Simulation summary

[r2SCAN meta-GGA] HfPd4Zn5 (P4/mmm): heat of formation = -0.51 eV atom⁻¹
[HISS+SOC] CaRu2C2 (I4/mmm), (100)-oriented surface, slab thickness = 3.8 Å (remark: doubtful: it includes the strain energy of another functional's geometry): specific surface energy = 1.39 J m-2
[HSEsol] CaPd4Ga2Al (R-3m), (10-10) surface, 3.7 Å film: computed E_gap = 0.00 eV
[HSE06 hybrid DFT] Cu3AsS4 (I-42m), N substituting for S, 1 in 16: DOS near EF (about ±0.4 eV) = 0.252 states/eV per atom
[HSE06+D3] Te2O3F2 (P-1): volume = 15.0 Å^3/atom
[r²SCAN+D3(BJ)] Hf4Se5Te3 (P3m1), P substituting for Se (site 3 of 5), 1 in 15: lattice constant a = 3.807 Å, c-axis length = 25.75 Å, average distance from the impurity site to the 3 nearest atoms = 2.503 Å, relative change in volume per atom = -0.805 %
[PET-OMAD-S (machine-learned potential)] BaLa2Zn3 (P4/mmm) (remark: doubtful: it relaxed to a cell whose proportions differ from the given one's by over 8%): heat of formation = -0.28 eV atom⁻¹
[HSE06 hybrid DFT] ordered Ge0.25Si0.75 (Pmm2), arsenic substitutional on germanium, substitution level 1/8: computed max. energy gap near EF = 0.608 eV, computed gap between the highest occupied and lowest unoccupied levels = 0.000 eV
[DFT-LDA] BaH2O7Cl2 (C2/c), P substituting for O (site 4 of 4), 1 in 14: total spin moment ms of the cell = 1 Bohr magnetons, largest single-site spin moment (m_max) = 0.761 Bohr magnetons
[DFT (PBEsol)] manganese ditelluride (MnTe2) (Pa-3): DOS near EF (about ±0.4 eV) = 0.891 states/eV per atom, spin polarization near the Fermi level = -74.02 %, largest single-site spin moment (m_max) = 1.223 Bohr magnetons; vs experiment: ordered moment 4.28 μB (for Mn, at 4 K)
[HSE06 hybrid DFT] Na3LiB4C4 (P-6m2) (remark: doubtful: the cell and its end members may not have kept one structure): energy relative to the composition-weighted average of NaBC and LiBC in their P-6m2 forms = 25.61 meV/atom
[r2SCAN meta-GGA] VFeCoGa (F-43m), germanium substitutional on gallium, 12.5% Ge-doped (remark: doubtful): lattice constant a = 5.733 Å, average distance from the impurity site to the 8 nearest atoms = 2.494 Å, relative change in volume per atom = 1.385 %